rhombohedral Ga<sub>2</sub>Zn<sub>2</sub>Al<sub>2</sub>Sr in R-3m, No. 166 | DFT (PBEsol) | volume per atom: 19.4 A^3/atom
cubic TaLiF<sub>6</sub> in Fm-3m, No. 225 | MS2 | volume per atom: 15.3 A^3/atom
monoclinic SnSe<sub>2</sub>O<sub>6</sub> in P2<sub>1</sub>/c, No. 14 | DFT (r2SCAN) | volume per atom: 15.0 A^3/atom
rock salt BaO in Fm-3m, No. 225, +2.4% strain applied along the [001] axis | DFT (PBEsol) | volume per atom: 20.9 A^3/atom
Ta5ZrCN2 in P3m1 | DFT (PBEsol) | volume per atom: 13.7 A^3/atom
orthorhombic PbBiZr<sub>2</sub>La<sub>2</sub> in Imma, No. 74 | DFT (r2SCAN) | volume per atom: 29.8 A^3/atom
cubic GaCdRhIr in F-43m, No. 216 | hybrid DFT (HSE06) | volume per atom: 14.9 A^3/atom
orthorhombic CrCuO<sub>2</sub> in Cmcm, No. 63, pressure: 4.5 GPa | MACE-MPA-0+D3(BJ) (machine-learned potential) (remark: doubtful: it relaxed to a cell whose proportions differ from the given one's by over 8%) | volume per atom: 10.9 A^3/atom; vs experiment: CrCuO2 (R-3m) at ambient pressure: volume = 10.91 Å³/atom (diffraction)
tetragonal B<sub>2</sub>AsN in P-4m2, No. 115 | DFT (PBEsol) | volume per atom: 9.5 A^3/atom
trigonal Zn<sub>3</sub>Cd<sub>3</sub>S<sub>2</sub>Se<sub>4</sub> in P3m1, No. 156, -0.8% strain applied along the [1-100] axis | PET-OMat-S (machine-learned potential) | volume per atom: 25.4 A^3/atom
tetragonal ordered Cs<sub>0.5</sub>Rb<sub>0.5</sub>KS in P4mm, No. 99 | WC | volume per atom: 33.8 A^3/atom
Hf3ZrN4 in Cmmm | HISS | volume per atom: 11.6 A^3/atom
trigonal ordered Cd<sub>0.75</sub>Hg<sub>0.25</sub>S<sub>0.5</sub>Te<sub>0.5</sub> in P3m1, No. 156, +2% strain applied along the [0001] axis | r²SCAN+rVV10+SOC | volume per atom: 29.8 A^3/atom
RuAl2 in I4/mmm, +1.5% uniaxial strain along [001] | AM05+SOC | volume per atom: 13.7 A^3/atom
B20 CoSi in P213 | PET-OMat-S (machine-learned potential) | volume per atom: 10.9 A^3/atom
monoclinic CrNb<sub>6</sub> in C2/m, No. 12 | GFN1-xTB (tight binding) | volume per atom: 17.5 A^3/atom